First-principles data

At the DFT-PBEsol level, perovskite-type Rh<sub>3</sub>LaB (+0.75% [001] uniaxial strain) (remark: without LO-TO splitting) shows a top zone-centre optical mode of 493 1/cm.

At the DFT-PBEsol level, TaSrSbO<sub>6</sub> (F-43m, cubic) (remark: without LO-TO splitting) shows a top zone-centre optical mode of 930 1/cm.

According to DFT (LDA), Zn<sub>2</sub>SeTe (P3m1, trigonal) ((11-20) in-plane biaxial strain of +0.75%) (remark: without LO-TO splitting) has a top zone-centre optical mode of 218 1/cm.

At the DFT (r2SCAN) level, HfO<sub>2</sub> (P4<sub>2</sub>/nmc, tetragonal) ((110) in-plane biaxial strain of +2%) (remark: without LO-TO splitting) shows a top zone-centre optical mode of 673 1/cm. As measured, unstrained HfO2 (monoclinic, P21/c) has a highest zone-centre phonon of 774 cm⁻¹ (highest Raman-active mode, Raman spectroscopy).

At the DFT-PBEsol level, GaAlAs<sub>2</sub> (P3m1, trigonal) (remark: without LO-TO splitting) shows a top zone-centre optical mode of 355 1/cm.

At the DFT-PBEsol level, TaP (P63/mmc) (at 5 GPa) (remark: without LO-TO splitting) shows a top zone-centre optical mode of 446 1/cm. In the lab, TaP (non-centrosymmetric body-centred tetragonal (NbAs type), I41md) at ambient pressure shows a highest zone-centre phonon of 410.9 cm⁻¹ (single crystal, 300 K, polarized micro-Raman).

At the MACE-MPA-0 (machine-learned potential) level, In<sub>2</sub>CO (P-6m2, hexagonal) (remark: without LO-TO splitting) shows a top zone-centre optical mode of 310 1/cm.

According to PET-MAD-S 1.6 (machine-learned potential), SnSi3C4 (P-43m) (-0.5% uniaxial strain along [111]) (remark: without LO-TO splitting) has a top zone-centre optical mode of 833 1/cm.

At the DFT (r2SCAN) level, IrLaSi<sub>3</sub> (I4mm, tetragonal) ((001) in-plane biaxial strain of -3%) (remark: without LO-TO splitting) shows a top zone-centre optical mode of 390 1/cm.

At the DFT-PBEsol level, half-Heusler SnNiZr (remark: without LO-TO splitting) shows a top zone-centre optical mode of 231 1/cm.

According to DFT-PBEsol, B2 YRh (Pm-3m) (-0.75% uniaxial strain along [001]) (remark: without LO-TO splitting) has a top zone-centre optical mode of 147 1/cm.

According to DFT-PBE, Al<sub>8</sub>SrBa (Cmmm, orthorhombic) (-0.8% [100] uniaxial strain) (remark: without LO-TO splitting) has a top zone-centre optical mode of 351 1/cm.